Q: What does PBEsol give for ordered Fe3Sn0.5Si0.5 (No. 166)?
A: The lattice parameter a is 4.038 angstrom, the unit cell dimension c is 19.91 angstrom, the density ρ is 8.541 g/cc and the mean distance to the closest neighbouring atom is 2.360 angstrom.

Task: estimate the r²SCAN+D3(BJ) result for C24H18N6 (No. 2) (at 1.5 GPa) (remark: doubtful: two programs disagree under rVV10).
Answer: lattice parameter a 6.482 angstrom and unit cell dimension c 9.257 angstrom
In the lab, C24H18N6 (P-1) shows a = 6.899, b = 8.655, c = 9.67 Å (single crystal, 298 K, single-crystal X-ray diffraction, on the paper's own axes).

Task: estimate the r2SCAN result for Mg2MoO5 (Cmcm).
Answer: lattice parameter a 3.827 angstrom, unit-cell edge length b 9.966 angstrom, unit cell dimension c 9.904 angstrom, density ρ 3.949 g/cc, mean distance to the closest neighbouring atom 1.926 angstrom and distance from magnesium to the closest atom in its first coordination shell 2.004 angstrom

Q: What does r2SCAN give for Al2O4Sr (No. 4) (-0.5% biaxial strain in the (100) plane)?
A: The lattice parameter a is 5.188 angstrom, the unit-cell edge length b is 8.769 angstrom, the unit cell dimension c is 8.410 angstrom, the density ρ is 3.576 g/cc, the mean distance to the closest neighbouring atom is 1.860 angstrom and the distance from oxygen to the closest atom in its first coordination shell is 1.743 angstrom.
As measured, Al2O4Sr (P21) has a = 8.444, b = 8.822, c = 5.16 Å (298 K, powder diffraction, on the paper's own axes).